compound & space group & system & functional & remark & result & experiment \\
\hline
RbPtO$_6$I & P-31c & - & PBEsol & - & energy relative to the P312 order 0.002 meV/atom & - \\
MoNbCN & C2/m & - & r²SCAN & - & mean distance from the Mo site to its 6 nearest neighbours 2.228 Å & - \\
CaIn$_2$S$_4$ & R3m & - & rev-vdW-DF2 & - & formation energy -0.96 eV/atom & - \\
KCaSbCl$_6$ & P312 & - & PET-OMat-S (machine-learned potential) & - & bulk modulus 13 GPa & - \\
Na$_2$MgZrSeS$_3$ & Pm & - & PBEsol & - & density 3.407 g/cm³; mean distance to the nearest neighbour 2.640 Å; lattice constant a 6.525 Å; lattice constant b 3.789 Å; lattice constant c 6.986 Å; β of the conventional cell 108.2 ° & - \\
Nb$_3$Ir & Pm-3n & under biaxial strain of +2.4% in the (111) plane & r²SCAN & - & lattice constant a 5.190 Å; density 11.20 g/cm³; mean distance to the nearest neighbour 2.661 Å; shortest distance from Nb to its first shell of neighbours 2.595 Å; longest distance from Nb to its first shell of neighbours 3.211 Å; strain normal to the (111) plane -2.352 % & unstrained Nb3Ir (Pm-3n): a = 5.134 Å (diffraction), density = 11.52 g/cm³ \\
Sc$_3$SbIn$_2$F$_{14}$ & Imm2 & under 20 GPa & r²SCAN & doubtful & mean electron effective mass 2.63 m_e & - \\
Fr$_2$SnH$_6$ & P-3m1 & - & PBEsol & - & elastic constant C13 10.24 GPa; elastic constant C33 20.11 GPa; elastic constant C44 11.84 GPa; Poisson's ratio (Hill average) 0.242; longitudinal speed of sound in a polycrystal 2.325 km/s; transverse speed of sound in a polycrystal 1.356 km/s & - \\
MoSi$_4$C$_5$ & R3m & under biaxial strain of +0.5% in the (0001) plane & PBEsol & - & calculated band gap 0.00 eV & - \\
Mg$_4$MnSTe$_4$ & I-4 & - & r²SCAN & doubtful & hole mass (harmonic mean over directions) 0.611 m_e & - \\
MnSTe & F-43m & - & HSE06 & - & formation energy 0.15 eV/atom & - \\
SnTiSe$_3$Te & Cm & - & r2SCAN-L & doubtful: it includes the strain energy of another functional's geometry & formation energy -0.69 eV/atom & - \\
SnC9Si2 & P-4m2 & +1.2% uniaxial strain along [110] & r2SCAN-L & - & density of states within about 0.4 eV of the Fermi level 0.040 states/eV per atom & - \\
TlSrF3 & Pm-3m & - & HSE06 & doubtful: two programs disagree under PBEsol & volume 21.4 Å³/atom & - \\
Ta$_2$CoMo$_6$ & C2/m & - & HSE06 & - & volume 15.7 Å³/atom & - \\
CaPdCuGa2 & I-4m2 & at 10 GPa & WC & - & density of states within about 0.2 eV of the Fermi level 0.492 states/eV per atom & - \\
PbCu$_3$S$_2$Se$_2$ & Fmm2 & - & LDA & doubtful: it includes the strain energy of another functional's geometry & formation energy -0.28 eV/atom & - \\
cubic ScPb$_2$TaO$_6$ & - & - & HSE06 & - & lattice constant a 8.130 Å; density 9.100 g/cm³; mean distance to the nearest neighbour 2.169 Å; shortest distance from Ta to its first shell of neighbours 1.979 Å; longest distance from Ta to its first shell of neighbours 1.979 Å & a = 8.136 Å (powder X-ray diffraction) \\
FeSeO & P2$_1$/c & under biaxial strain of -1.2% in the (100) plane & HSE06 & - & volume 11.9 Å³/atom & - \\
TaMo$_3$S$_7$Se & P3m1 & - & SOGGA & doubtful: it includes the strain energy of another functional's geometry & formation energy -0.97 eV/atom & - \\
Mg$_2$GeS$_4$ & P-3m1 & at the lattice parameters of Mg$_2$SiS$_4$ & MACE-MPA-0 (machine-learned potential) & - & elastic constant C44 26.12 GPa; Poisson's ratio (Hill average) 0.320; longitudinal speed of sound in a polycrystal 5.811 km/s; transverse speed of sound in a polycrystal 2.992 km/s; elastic Debye temperature 365.1 K & - \\
Ba3MgTa2O9 & P-3m1 & at 9 GPa & LDA & - & calculated band gap 3.29 eV & - \\
TaS3 & Cmcm & - & vdW-DF-C09 & - & calculated band gap 0.00 eV & TaS3 (phase not stated): optical gap = 0.16 eV (charge density wave state, full gap 2Delta, optical conductivity) \\
K$_2$AgAuS$_2$ & C2/m & - & LDA & - & transverse speed of sound in a polycrystal 1.524 km/s; elastic Debye temperature 174.9 K & - \\